1. PdSn₄ [P4/nbm, no. 125]: r2SCAN formation enthalpy -0.13 eV per atom; vs experimental value: PdSn4 (Ccce): formation enthalpy = -135 kJ/mol
2. Sc₄Mn₄Pb₃Si [I4mm, no. 107]: r2SCAN formation enthalpy -0.38 eV per atom